DFT results

Crystal & Symmetry & Case & Functional & Driving force to decompose in water at pH 7 and 1.23 V [eV per atom] & Share of its atoms other than O and H that dissolve or leave as gas at pH 7 and 1.23 V [%] & Volume of the solids with oxygen that it turns into at pH 7 and 1.23 V, over its own \\
\hline
rhombohedral In$_3$AlO$_6$ & R$\bar{3}$ & pH: 7 & a Pourbaix diagram (r2SCAN, with tabulated energies of ions and oxides) & 0.06 & 0.00 & 2.0 \\